Computed values

At the optB86b-vdW level, PrPt (Pnma) shows a volume of 24.2 Å3/atom.

At the rVV10 level, bromellite (BeO) shows a volume of 7.1 Å3/atom. As measured, it has a volume of 6.90 Å³/atom (diffraction).

According to OFR2, Cu3Au-type PdAu<sub>3</sub> has a volume of 16.5 Å3/atom.

According to HSE06+D3, marcasite-type RuSb<sub>2</sub> has a volume of 20.1 Å3/atom. When it is measured, the volume is 21.05 Å³/atom (diffraction).

At the MACE-MPA-0 (a learned potential that was trained on PBE), at its own relaxed structure and not DFT's level, AlB2-type MnB<sub>2</sub> shows a volume of 7.1 Å3/atom. As measured, it has a volume of 7.92 Å³/atom (diffraction).

According to DFT (PBE), hcp Zn (P6<sub>3</sub>/mmc) has a volume of 15.2 Å3/atom. In experiments on it, the volume is 15.21 Å³/atom (diffraction).

According to r2SCAN+D4, CeSn<sub>3</sub> (Pm-3m) has a volume of 26.0 Å3/atom. In the lab, it shows a volume of 26.14 Å³/atom (diffraction).

At the optB88-vdW level, Nb<sub>5</sub>Ge<sub>3</sub> (I4/mcm) shows a volume of 16.8 Å3/atom.

According to rev-vdW-DF2, Ba2In2Se5 (Pbca) has a volume of 30.8 Å3/atom. Experimentally, it has a volume of 30.57 Å³/atom (diffraction).

At the r2SCAN meta-GGA level, NiAs-type AuSn shows a volume of 23.0 Å3/atom. As measured, AuSn (P63/mmc) has a volume of 22.35 Å³/atom (diffraction).

At the LAK level, cementite-type Pd<sub>3</sub>Si shows a volume of 15.4 Å3/atom.

At the r2SCAN meta-GGA level, NiNb2O6 (Pbcn) shows a volume of 11.1 Å3/atom. Measurements on it find a volume of 11.09 Å³/atom (diffraction).

At the OFR2 level, beta-Ga<sub>2</sub>Se<sub>3</sub> shows a volume of 24.5 Å3/atom. When Ga2Se3 (Cc) is measured, the volume is 24.56 Å³/atom (diffraction).

At the HSE06 hybrid DFT level, LiSrBO3 (P21/c) shows a volume of 11.8 Å3/atom. Measurements on it find a volume of 11.64 Å³/atom (diffraction).

At the AM05 level, AsI<sub>3</sub> (R-3) (remark: it relaxed far from the starting structure) shows a volume of 66.0 Å3/atom. Measurements on it find a volume of 40.19 Å³/atom (diffraction).

According to BEEF-vdW, CuP<sub>2</sub> (P2<sub>1</sub>/c) has a volume of 16.6 Å3/atom. Measurements on it find a volume of 16.14 Å³/atom (diffraction).

At the optB88-vdW level, ErSi2 (P6/mmm) shows a volume of 18.8 Å3/atom.

According to HSE06+D3, willemite-type Zn<sub>2</sub>GeO<sub>4</sub> has a volume of 13.2 Å3/atom. In the lab, it shows a volume of 13.41 Å³/atom (diffraction).

At the revPBE+D3 level, BaMn<sub>2</sub>P<sub>2</sub> (I4/mmm) shows a volume of 17.7 Å3/atom. Experimentally, it has a volume of 21.29 Å³/atom (diffraction).

According to PBE+D3, MoF<sub>5</sub> (C2/m) (remark: D3 may have made this false) has a volume of 15.3 Å3/atom. In the lab, it shows a volume of 14.65 Å³/atom (diffraction).

According to HSE06+D3, Heusler Ni<sub>2</sub>VSn (Fm-3m) has a volume of 13.1 Å3/atom. As measured, it has a volume of 13.74 Å³/atom (diffraction).

At the r2SCAN+D4 level, AgBiP<sub>2</sub>Se<sub>6</sub> (R-3) shows a volume of 25.9 Å3/atom. Experiment gives AgBiP2Se6 (R-3) a volume of 25.30 Å³/atom (293 K, diffraction).

According to r2SCANh, TaCl3 (C2/m) has a volume of 24.4 Å3/atom. When TaCl3 (Fd-3m) is measured, the volume is 41.17 Å³/atom (diffraction).

According to AM05, Na<sub>3</sub>Sn<sub>2</sub>ClF<sub>6</sub> (R-3c) has a volume of 18.0 Å3/atom.

At the revTPSS level, NaCeP<sub>2</sub>Se<sub>6</sub> (P2<sub>1</sub>/c) shows a volume of 25.7 Å3/atom. Experiment gives NaCeP2Se6 (P21/c) a volume of 25.52 Å³/atom (293 K, diffraction).

At the HSE06 hybrid DFT level, A15 Ti3Ir (Pm-3n) shows a volume of 15.6 Å3/atom. In the lab, it shows a volume of 15.71 Å³/atom (diffraction).

At the RPBE level, wurtzite CdS shows a volume of 27.1 Å3/atom. Measurements on CdS (P63mc) find a volume of 25.12 Å³/atom (diffraction).

According to SCAN, C15 ZrV2 (Fd-3m) has a volume of 16.9 Å3/atom. In the lab, it shows a volume of 17.01 Å³/atom (diffraction).

At the revPBE+D3 level, In4(P2S6)3 (P21/c) shows a volume of 21.2 Å3/atom. In experiments on it, the volume is 22.39 Å³/atom (diffraction).

At the B3LYP level, Ti3SiC2 (P63/mmc) shows a volume of 12.2 Å3/atom. In the lab, it shows a volume of 12.06 Å³/atom (diffraction).

According to HSEsol, C15 GdPt<sub>2</sub> has a volume of 18.4 Å3/atom. In the lab, it shows a volume of 18.54 Å³/atom (diffraction).

At the vdW-DF3-opt2 level, HfB2O5 (P21/c) shows a volume of 8.5 Å3/atom.